Calculated properties

Formula; Space group; System; lab value; Theory; Volume [Å³/atom]
cubic Os2ZrSn; Fm-3m, no. 225; -; -; r²SCAN; 16.9
tetragonal FeF2 (iron difluoride); I4_1/amd, no. 141; -; FeF2 (P42/mnm): volume 12.17 Å³/atom (diffraction); r²SCAN+U; 15.5
hexagonal NaCuS; P6_3/mmc, no. 194; -; -; r²SCAN+rVV10; 17.3
orthorhombic BaLaCuTeSe2; Cmcm, no. 63; -; -; HSE; 31.1
cubic Ce2Rh6B; Fm-3m, no. 225; non-spin-polarized; -; r²SCAN; 15.4
orthorhombic BaRhPd4As3; Cmcm, no. 63; -; -; GGA-PBE; 19.1
tetragonal CoIr; P4/mmm, no. 123; -; -; r²SCAN; 12.6
GdCdZn; P63/mmc; -; -; r²SCAN; 22.5
orthorhombic GdOsIr; Imma, no. 74; -; -; r²SCAN; 18.1
tetragonal CaGeF6; P4_2/mcm, no. 132; -; -; r²SCAN; 12.1
ThCo2B2; I4/mmm; -; -; r²SCAN; 12.6
orthorhombic LaNb2VO6; Amm2, no. 38; -; -; r²SCAN; 13.0
hexagonal Sc5OsTl3; P6_3/mcm, no. 193; -; -; r²SCAN; 22.4
tetragonal Si (elemental silicon); P4_32_12, no. 96; -; Si (Fd-3m): volume 20.02 Å³/atom (diffraction); LAK; 18.7
monoclinic YBiO4; P2/c, no. 13; -; -; r²SCAN; 13.2
rhombohedral InTaO3; R-3, no. 148; -; -; r²SCAN+U; 17.6